When LuY2N3 [Imm2] is calculated with SevenNet-0+D3(BJ) (machine-learned potential), the lowest optical-branch frequency at the BZ center (negative for an imaginary mode) is 111.8 cm-1.

When NaPtPO4 [I4/mcm] is calculated with r²SCAN+D3(BJ)-ATM, the average high-frequency dielectric constant is 3.151, the directionally averaged long-wavelength refractive index is 1.775 and the optical anisotropy Δn (ne − no) is 0.508.

We ran BEEF-vdW on Sc3HfSn2N2 [P3m1] and found that its volume per atom is 17.1 Å^3/atom.

When BaInSnH [P3m1] is calculated with PET-OMAD-S (machine-learned potential), the elastic stiffness coefficient c44 is 27.22 GPa, the Hill-averaged Poisson ratio is 0.241, the speed of sound (longitudinal, polycrystalline) is 3.339 km s⁻¹, the polycrystalline transverse sound velocity is 1.950 km s⁻¹ and the ΘD (elastic) is 218.5 K.

We ran PBEsol on MgYPdAg [F-43m] and found that its room-temperature resistivity is 21.4 μΩ-cm.

When Ag3TaSSe3 [R3m] is calculated with r2SCAN, the volume per atom is 29.6 Å^3/atom.

When NbW2S4Te2 [Cm] (under 3 GPa pressure) is calculated with rVV10, the lowest optical-branch frequency at the BZ center (negative for an imaginary mode) is 78.20 cm-1.

We ran GAM on CsRbS [P4_2/mmc] and found that its electron effective mass m* is 0.34 m_0.

We ran HSE06 on Ti2Ni2GeSi [R3m] and found that its volume per atom is 14.4 Å^3/atom.

We ran SevenNet-l3i5 (machine-learned potential) on Ge4SSeTe2 [R3m] (under 3 GPa pressure) and found that its volume per atom is 23.2 Å^3/atom.

We ran PET-MAD-S 1.6 (machine-learned potential) on LaScP2 [P4/mmm] (remark: without LO-TO splitting) and found that its highest optical phonon frequency at Γ is 310 cm-1.

We ran HSE06 on Cd4S2SeTe [R3m] (under uniaxial strain of +0.75% in the [1-100] direction) and found that its calculated Eg^dir is 0.755 eV.

When CuGa2AsS2 [I-4m2] (-2% uniaxial strain along [100]) is calculated with PBEsol, the energy relative to the unstrained structure is 2.765 meV atom⁻¹ and the uniaxial normal stress (compression negative) is -2.257 GPa.

We ran AM05 on vanadium digermanide [I4/mmm] and found that its volume per atom is 14.2 Å^3/atom.

We ran HSE06 on ordered Mg0.5Hg0.5S [R3m] (under 1 GPa pressure) and found that its calculated VBM–CBM gap is 1.69 eV.

We ran r2SCAN on NaLiSn2F6 [R3] (remark: doubtful) and found that its electron effective mass m* is 0.64 m_0.

We ran r2SCAN on PdNi2Sn [P4/mmm] (remark: doubtful: the average over energy may be far from the value at the Fermi level itself, and can even change the other way) and found that its N(E) within ~0.2 eV of EF is 0.587 states/eV per atom.

We ran LDA on Al4BNP4 [R3m] and found that its volume per atom is 16.1 Å^3/atom.

When Cs2Pd2PtSe4 [Fmmm] ((010)-plane biaxial strain: +1.5%) is calculated with r2SCAN, the longest Cs–neighbour distance in the first coordination sphere is 4.416 angstrom and the lattice strain Δd/d0 of the (010) planes is -1.002 %.

When L12 TiCo3 [Pm-3m] ((001)-plane biaxial strain: -0.75%) is calculated with PBEsol (remark: doubtful: the cells may be in different spin or electronic states, so their differences needn't come from the stated change; without LO-TO splitting), the highest optical phonon frequency at Γ is 293 cm-1.

We ran OFR2 on Hf2W2N3 [Imm2] and found that its N(E) within ~0.2 eV of EF is 0.500 states/eV per atom.

When TaMn2S6 [C2/m] is calculated with r2SCAN, the calculated VBM–CBM gap is 0.00 eV.

We ran PET-OMAD-S (machine-learned potential) on Mg3Ir2RhSi3 [P-62m] and found that its elastic stiffness coefficient c44 is 78.78 GPa, its Hill-averaged Poisson ratio is 0.306, its speed of sound (longitudinal, polycrystalline) is 5.471 km s⁻¹, its polycrystalline transverse sound velocity is 2.891 km s⁻¹ and its ΘD (elastic) is 395.1 K.

When In2Al2AsN3 [P3m1] is calculated with LDA, the N(E) within ~0.2 eV of EF is 0.183 states/eV per atom.

We ran SevenNet-l3i5 (machine-learned potential) on HfAuLi2 [F-43m] and found that its volume per atom is 17.0 Å^3/atom.

We ran r²SCAN+rVV10 on ordered Mo0.5W0.5S3 [P4cc] (remark: doubtful: it includes the strain energy of another functional's geometry) and found that its ΔE_mix vs. P4/ncc WS3 and P4/ncc MoS3 is -0.421 meV atom⁻¹.

We ran HSE06 on Li5H4F [C2/m] and found that its electron effective mass m* is 0.81 m_0.

When unstrained TaN (P-62m) is measured, the volume is 11.34 Å³/atom (diffraction). We ran HISS+SOC on TaN [P-62m] (+0.8% biaxial strain in the (0001) plane) and found that its volume per atom is 11.3 Å^3/atom.

We ran N12 on EuPdGe3 [I4mm] and found that its maximum local spin moment is 6.590 Bohr magnetons.

We ran PET-MAD-S 1.6 (machine-learned potential) on Fe2GaV [Fm-3m] ((001)-plane biaxial strain: -2.25%, cell clamped out of plane) and found that its energy relative to the unstrained structure is 21.82 meV atom⁻¹ and its average of the two in-plane principal stresses (tension taken as positive) is -14.34 GPa.

When Cs2TiF4Cl2 [C2/m] (under 3 GPa pressure) is calculated with LDA, the volume per atom is 18.7 Å^3/atom.

We ran r²SCAN+D3(BJ) on Cs2SeI4 [I4/mmm] (-2.4% biaxial strain in the (001) plane) (remark: without LO-TO splitting) and found that its highest optical phonon frequency at Γ is 142 cm-1.